Simulation summary

Task: estimate the HSE result for Sr2HfNbSe6 [P4/mmm] (remark: doubtful: the k-mesh, or the interpolation on it, may be too coarse).
Answer: D(E) averaged from about 0.2 eV below to about 0.2 eV above EF 0.147 states/eV per atom

Task: estimate the WC result for Rb2MgCdF6 [Fm-3m] (+1% biaxial strain in the (001) plane).
Answer: calculated electronic band gap 4.89 eV

Q: What does SevenNet-0 (machine-learned potential) give for IrAlO4 [I41md]?
A: The cell volume per atom is 10.1 A^3/atom.

Q: What does vdW-DF-cx give for Ca2NbN3 [C2/c]?
A: The calculated electronic band gap is 2.32 eV.

Task: estimate the r²SCAN result for SrCa5Pt3Li3 [Cm] (at p = 1 GPa) (remark: doubtful: the average over energy may be far from the value at the Fermi level itself, and can even change the other way).
Answer: D(E) averaged from about 0.4 eV below to about 0.4 eV above EF 0.518 states/eV per atom

Task: estimate the HSE06+D3 result for C10H10O2S2 [C2/c].
Answer: electron effective mass 2.59 m₀

Q: What does MACE-MPA-0 (machine-learned potential) give for CrCu4 [I4/m]?
A: The elastic tensor component C44 is 76.33 GPa, the polycrystalline Poisson's ratio ν (Hill average) is 0.362, the longitudinal wave velocity of the polycrystalline aggregate is 4.649 km s⁻¹, the vt (polycrystal) is 2.159 km s⁻¹ and the Debye temperature from elastic constants is 310.6 K.

Q: What does M08-SO give for Mg2HgCdTe4 [P3m1]?
A: The calculated minimum vertical band gap is 2.755 eV and the median optical excitation energy is 6.820 eV.

Q: What does HSE12 give for Rh2SiAs [Pmc21]?
A: The cell volume per atom is 14.4 A^3/atom.

Q: What does BLYP give for Mg2Ge3ZnS6 [P2/m] (remark: doubtful: it includes the strain energy of another functional's geometry)?
A: The formation energy per atom is -0.61 eV/atom.

Q: What does HSE give for TaNbPdTe6 [Cm]?
A: The D(E) averaged from about 0.2 eV below to about 0.2 eV above EF is 0.204 states/eV per atom.

Q: What does HSE give for MgCdS2 [Pmc21]?
A: The calculated minimum vertical band gap is 3.268 eV.

Task: estimate the r²SCAN result for CrPt6Cu [I4/mmm].
Answer: D(E) averaged from about 0.4 eV below to about 0.4 eV above EF 0.985 states/eV per atom, near-EF spin polarization 11.52 % and maximum spin magnetic moment on a single atom 2.943 μB

Q: What does GGA-PBEsol give for ScOF [R-3m]?
A: The calculated minimum vertical band gap is 4.484 eV.

Task: estimate the GGA-PBEsol result for LuBr3 [P6_3/m].
Answer: cell volume per atom 32.0 A^3/atom

Q: What does r²SCAN give for CdWN2 [P6_3/mmc] (cell parameters taken from ZnWN2)?
A: The electron effective mass is 0.58 m₀.

Task: estimate the r²SCAN result for La3TiSb5 [P63/mcm] (-3% uniaxial strain along [11-20]).
Answer: cell parameter along the c axis 6.376 Å, ρ 7.127 g cm⁻³, average nearest-neighbor distance ⟨dNN⟩ 3.033 Å, shortest bond length from Sb to its first coordination sphere 2.830 Å and maximum first-shell Sb–neighbour separation r_max 3.567 Å
In the lab, unstrained La3TiSb5 (P63/mcm) shows c = 6.278 Å (295 K, powder X-ray diffraction).

Q: What does HSE give for RuCoNi2Si8 [R-3m] (at p = 3 GPa)?
A: The cell volume per atom is 13.0 A^3/atom.

Task: estimate the HSE result for double perovskite La2NiPtO6 (AFM stacking of FM (001) layers).
Answer: net magnetization 0.00 μ_B/atom

Task: estimate the GGA-PBEsol result for KTlInTiCl6 [R3].
Answer: net magnetization 0.10 μ_B/atom

Q: What does GGA-PBEsol give for In3Al2GaN5Sb [Cm]?
A: The cell volume per atom is 15.8 A^3/atom.

Task: estimate the GGA-PBEsol result for cubic BaZrO3 (starting from the Pm-3m structure).
Answer: E − E(I4/mcm) 1.27 meV per atom

Q: What does r²SCAN give for Hf4AuGeC2 [P-6m2] (+1.5% isotropic strain within the (0001) plane)?
A: The cell volume per atom is 16.4 A^3/atom.

Task: estimate the GGA-PBEsol result for K2LiP [Cmcm].
Answer: electron effective mass 0.19 m₀

Q: What does r²SCAN give for TiV2TaC4 [P2/m]?
A: The D(E) averaged from about 0.2 eV below to about 0.2 eV above EF is 0.440 states/eV per atom.

Q: What does PET-OMat-S (machine-learned potential) give for Ti2RuNi2Al5 [P4/mmm]?
A: The elastic tensor component C44 is 111.5 GPa, the polycrystalline Poisson's ratio ν (Hill average) is 0.261, the longitudinal wave velocity of the polycrystalline aggregate is 6.721 km s⁻¹, the vt (polycrystal) is 3.824 km s⁻¹ and the Debye temperature from elastic constants is 524.0 K.

Task: estimate the GGA-PBEsol result for Mn3P [Cmcm] (-1.6% uniaxial strain along [010]).
Answer: maximum first-shell Mn–neighbour separation r_max 2.674 Å and average strain perpendicular to the loading direction 0.543 %

Task: estimate the PBEsol+DMFT result for Cu7Ni [Fm-3m].
Answer: calculated electronic band gap 0.00 eV

Q: What does GGA-PBEsol give for MnTl12 [Im-3]?
A: The D(E) averaged from about 0.4 eV below to about 0.4 eV above EF is 0.544 states/eV per atom, the near-EF spin polarization is -16.76 % and the maximum spin magnetic moment on a single atom is 3.954 μB.

Q: What does HSE give for Ca8Co [Fm-3m] (+0.75% uniaxial strain along [110]) (remark: doubtful)?
A: The D(E) averaged from about 0.2 eV below to about 0.2 eV above EF is 0.586 states/eV per atom.

Task: estimate the r²SCAN result for Co4Ga3Ge [R-3m].
Answer: vt (polycrystal) 2.964 km s⁻¹ and Debye temperature from elastic constants 435.3 K

Q: What does RPA@r2SCAN give for LiLaTe2 [R-3m] (remark: doubtful: it includes the strain energy of another functional's geometry)?
A: The formation energy per atom is -1.52 eV/atom.